According to rev-vdW-DF2, Cs2Pt3Se4 [#69] has a cell volume per atom of 29.6 Å3/atom. At the DFT-r2SCAN level, InLiS2 [#141] shows a cell volume per atom of 18.9 Å3/atom. As measured, InLiS2 (Pna21) has a volume of 22.43 Å³/atom (diffraction). According to DFT (LDA), Au2SnSr [#166] has a cell volume per atom of 24.0 Å3/atom. At the TM level, IrMoRuW [#47] shows a cell volume per atom of 14.7 Å3/atom. According to PET-MAD-S 1.6 (machine-learned potential), Ba2STe [#160] has a cell volume per atom of 37.9 Å3/atom. At the DFT-HSE06 level, Ta4NiCo [I422] shows a cell volume per atom of 15.3 Å3/atom. According to DFT-PBEsol, AlGa2InP4 [#82] has a cell volume per atom of 21.4 Å3/atom. At the vdW-DF3-opt2 level, CdMgTe2 [#123] shows a cell volume per atom of 27.0 Å3/atom. According to DFT-HSE06, V2Ru [C2/m] has a cell volume per atom of 13.0 Å3/atom. At the rVV10 level, hexagonal Sb2Te [P-3m1] (-1.6% uniaxial strain along [1-100]) shows a cell volume per atom of 33.5 Å3/atom. According to DFT-r2SCAN, F4FeLi [#65] has a cell volume per atom of 10.8 Å3/atom. At the HSE12s level, Au2BaZn2 [#139] shows a cell volume per atom of 23.5 Å3/atom. At the vdW-DF level, antiperovskite Mg3NAs [Pm-3m] shows a cell volume per atom of 15.9 Å3/atom. At the DFT-PBEsol level, C3HfTi5 [#157] shows a cell volume per atom of 13.5 Å3/atom. According to r²SCAN+D3(BJ)-ATM, F6IRb [#166] has a cell volume per atom of 17.3 Å3/atom. According to CHGNet 0.3.0 (machine-learned potential), zinc-blende BP [F-43m] has a cell volume per atom of 11.7 Å3/atom. In experiments on it, the volume is 11.68 Å³/atom (diffraction).